First-principles data

compound	symmetry	case	method	remark	result	experimental value
RuIn3	P4_2/mnm, tetragonal	-	r2SCAN	-	hole mass (harmonic mean over directions) 0.311 m_e	-
FeCo2Ge	P4/mmm	+1.6% biaxial strain in the (001) plane	TM	-	density of states within about 0.2 eV of the Fermi level 0.434 states/eV per atom; mean Fermi velocity 3.929 10⁵ m/s; spin polarisation near the Fermi level -12.89 %; largest spin moment on one atom 2.832 μB	-
tetragonal YOCl	P4/nmm	-	GAM	-	formation energy -2.76 eV/atom	formation enthalpy = -1005 kJ/mol, or -3.472 eV/atom (powder, 298 K, solution calorimetry in 4 N HCl)
MnFe2SiGe	Pmma	-	HSE06	-	calculated band gap 0.00 eV	-
CuAg3Hg2Si2S8	P1, triclinic	-	BEEF-vdW	-	electron effective mass 0.18 m_e	-
Rb2FeF5	P4/mmm	+1.5% uniaxial strain along [001]	PBEsol	-	volume 19.0 Å³/atom	unstrained Rb2FeF5 (Pnma): volume = 16.48 Å³/atom (diffraction)
CaZrO3	Amm2	-	HSE06	-	calculated band gap 5.19 eV	-
IrCo2PdGa4	C2/m	C2/m order	SevenNet-0 (machine-learned potential)	-	highest zone-centre vibration of the computed cell 223.8 cm⁻¹; Poisson's ratio (Hill average) 0.455; longitudinal speed of sound in a polycrystal 3.943 km/s; transverse speed of sound in a polycrystal 1.132 km/s; elastic Debye temperature 161.4 K	-
Nb3VC3	R3m, rhombohedral	-	WC	doubtful: it includes the strain energy of another functional's geometry	formation energy -0.61 eV/atom	-
Mg5Sc3	I4/mmm, tetragonal	-	r2SCAN	-	formation energy -0.04 eV/atom	-
MgHf2Ni4Al	P-31m	-	PET-OMat-S (machine-learned potential)	-	shear modulus (Hill average) 53.59 GPa; Young's modulus (Hill average) 142.3 GPa; highest zone-centre vibration of the computed cell 348.2 cm⁻¹; energy relative to the P-3m1 order -2.195 meV/atom; Poisson's ratio (Hill average) 0.327; longitudinal speed of sound in a polycrystal 4.814 km/s	-
C10Cl4N4S4	P2_1/c, monoclinic	-	rVV10	-	calculated smallest direct gap 1.730 eV	-
NiCu5	R32, rhombohedral	-	r2SCAN+rVV10	-	volume 11.1 Å³/atom	-
Ta2AlC MAX phase	P63/mmc	-	r2SCAN+SOC	-	density of states within about 0.2 eV of the Fermi level 0.334 states/eV per atom	-
Li2InBS4	Fmm2, orthorhombic	-	PET-MAD-S 1.6 (machine-learned potential)	-	volume 18.5 Å³/atom	-
In3GaP2As2	C2, monoclinic	-	PBEsol	doubtful: the gap is so narrow that the bands may be crossed or inverted	calculated band gap 0.06 eV	-